{"formula": "orthorhombic Ag6Ti2HfMg3", "sg": "#65", "case": "+2% uniaxial strain along [100]", "xc": "GGA-PBEsol", "magnetization M [Bohr magnetons per atom]": 0.20}
{"formula": "cubic FeNaK2Br6", "sg": "#225", "xc": "PBEsol+SOC", "remark": "not the ground state", "magnetization M [Bohr magnetons per atom]": 0.50}
{"formula": "monoclinic Pt6PdFe2", "sg": "#12", "xc": "HISS", "magnetization M [Bohr magnetons per atom]": 1.12}
{"formula": "tetragonal NpOSe", "sg": "#129", "case": "+1.6% uniaxial strain along [100]", "xc": "GGA-PBEsol", "magnetization M [Bohr magnetons per atom]": 1.00}
{"formula": "rhombohedral TaInMn2O6", "sg": "#146", "xc": "GGA-PBEsol", "magnetization M [Bohr magnetons per atom]": 0.00}
{"formula": "hexagonal cesium vanadium trichloride", "sg": "#194", "xc": "vdW-DF2", "remark": "doubtful: the run may have ended in a false, metastable or unconverged electronic or spin state", "magnetization M [Bohr magnetons per atom]": 0.45}
{"formula": "hexagonal VMgN2", "sg": "#194", "xc": "OFR2", "magnetization M [Bohr magnetons per atom]": 0.21}
{"formula": "hexagonal HfFe2SrO6", "sg": "#187", "xc": "rMS-RPBEl", "magnetization M [Bohr magnetons per atom]": 0.98}
{"formula": "monoclinic CoNa2F2Cl2", "sg": "#12", "case": "spins parallel", "xc": "GGA-PBEsol", "magnetization M [Bohr magnetons per atom]": 0.43}
{"formula": "rhombohedral MoSbF6", "sg": "#148", "xc": "TASK", "magnetization M [Bohr magnetons per atom]": 0.38}
{"formula": "orthorhombic CoPtFe5Mn", "sg": "#38", "case": "at 7.5 GPa", "xc": "WC", "magnetization M [Bohr magnetons per atom]": 2.11}
{"formula": "tetragonal AgCo", "sg": "#129", "case": "on the lattice of CoPt", "xc": "GGA-PBEsol", "magnetization M [Bohr magnetons per atom]": 0.78}
{"formula": "cubic Al3Pu", "sg": "#221", "case": "+3% biaxial strain in the (001) plane", "xc": "r²SCAN", "magnetization M [Bohr magnetons per atom]": 0.00}
{"formula": "VNbO4", "sg": "I-4m2", "xc": "r²SCAN", "magnetization M [Bohr magnetons per atom]": 0.33}
{"formula": "cubic Mn8O", "sg": "#225", "xc": "LDA", "remark": "doubtful: the cell isn't fully relaxed", "magnetization M [Bohr magnetons per atom]": 0.10}
{"formula": "trigonal Cu5Pt4Co3", "sg": "#156", "xc": "GGA-PBEsol", "magnetization M [Bohr magnetons per atom]": 0.47}
{"formula": "trigonal MnPdCoFe3", "sg": "#156", "case": "at 5 GPa", "xc": "LDA", "magnetization M [Bohr magnetons per atom]": 2.06}
{"formula": "rhombohedral MnGe3S2Te2", "sg": "#166", "xc": "HSE", "magnetization M [Bohr magnetons per atom]": 0.62}
{"formula": "monoclinic Sn6Ru5Co", "sg": "#12", "case": "-1.2% biaxial strain in the (001) plane", "xc": "r²SCAN", "remark": "doubtful", "magnetization M [Bohr magnetons per atom]": 0.37}
{"formula": "L10 FeNi", "case": "+1.12% shear strain between [100] and [001]", "xc": "rev-vdW-DF2+SOC", "magnetization M [Bohr magnetons per atom]": 1.55, "observed": "unstrained Fe0.5Ni0.5 (alloy, Fm-3m): saturation moment per atom 1.65 μB (magnetisation)"}
{"formula": "chi-Co3W", "case": "+2.4% biaxial strain in the (0001) plane", "xc": "HSEsol", "magnetization M [Bohr magnetons per atom]": 0.62}
{"formula": "triclinic Mn2Cd2SSe3", "sg": "#1", "case": "+2.4% uniaxial strain along [001], other dimensions held", "xc": "GGA-PBEsol", "magnetization M [Bohr magnetons per atom]": 0.00}
{"formula": "SiMnSe4", "sg": "C2/m", "case": "-0.5% biaxial strain in the (100) plane", "xc": "rVV10", "magnetization M [Bohr magnetons per atom]": 0.47}
{"formula": "monoclinic PdMnSeS3", "sg": "#8", "case": "+1.6% uniaxial strain along [010]", "xc": "rev-vdW-DF2", "magnetization M [Bohr magnetons per atom]": 0.44}
{"formula": "tetragonal V2FeSi2", "sg": "#127", "xc": "r²SCAN", "magnetization M [Bohr magnetons per atom]": 0.56}
{"formula": "CrFeIr2", "sg": "P2/m", "xc": "optB88-vdW", "magnetization M [Bohr magnetons per atom]": 0.26}
{"formula": "magnetite (ferrosoferric oxide)", "sg": "#227", "case": "+2% uniaxial strain along [110]", "xc": "HSE", "magnetization M [Bohr magnetons per atom]": 0.57, "observed": "unstrained Fe3O4 (magnetite, Fd-3m): saturation moment per atom 0.586 μB (0 K)"}
{"formula": "cubic Pt3Mo", "sg": "#221", "case": "-0.75% biaxial strain in the (001) plane", "xc": "AM05", "magnetization M [Bohr magnetons per atom]": 0.29}
{"formula": "trigonal CrSnInCl6", "sg": "#143", "xc": "vdW-DF-cx", "magnetization M [Bohr magnetons per atom]": 0.33}
{"formula": "trigonal Pd2Ni7", "sg": "#162", "xc": "r²SCAN", "magnetization M [Bohr magnetons per atom]": 0.64}
{"formula": "WFeNi6", "sg": "P4/mmm", "case": "at 10 GPa", "xc": "SCAN+rVV10", "magnetization M [Bohr magnetons per atom]": 0.66}
{"formula": "MgCoO2", "sg": "Pmmm", "xc": "HLE16", "magnetization M [Bohr magnetons per atom]": 0.00}